rhombohedral KAsF₆, compare: mixture; RPBE; RPBE equilibrium volume: 17.67 A^3/atom; formation energy computed using the RPBE functional: -2.335 eV per atom; vs measured: volume 14.17 Å³/atom (291 K, diffraction)
LaOsC₂ (space group Amm2); r²SCAN; crystallographic density Dx: 9.50 g/cm³; energy relative to competing phases: 127 meV atom⁻¹; crystal binding energy relative to isolated atoms: 6.98 eV per atom; Fermi-level density of states: 0.35 per eV per atom
CdUF₆ (space group P2₁/m); r²SCAN; V/N: 12.8 A^3/atom
CrTaF₈ (space group C2/c); r2SCAN+U; E_f: -3.23 eV per atom
TiNbMo (space group P3̄m1); PBE; E_f: -0.01 eV per atom
PdIF (space group Pc); r2SCAN+rVV10; crystallographic density Dx: 6.81 g/cm³; crystal binding energy relative to isolated atoms: 3.05 eV per atom
KAgS (space group P6₃/mmc); HSEsol; V/N: 24.2 A^3/atom
Li₂AuBi (space group F4̄3m); r2SCAN+rVV10; crystallographic density Dx: 9.21 g/cm³; energy relative to competing phases: 22 meV atom⁻¹; crystal binding energy relative to isolated atoms: 2.83 eV per atom; Fermi-level density of states: 0.10 per eV per atom
Y2MnRuO7 (space group Imma); r2SCAN+U; V/N: 11.5 A^3/atom
Hf₅Sn₂S₁₂ (space group P2/m); PBE; E_f: -1.32 eV per atom
gamma-Li₂BeSiO₄; r²SCAN; magnetic moment: 0.00 Bohr magnetons per atom
FrFe₂F₇ (space group P4/mmm); r2SCAN+U; crystallographic density Dx: 4.82 g/cm³; energy relative to competing phases: 5 meV atom⁻¹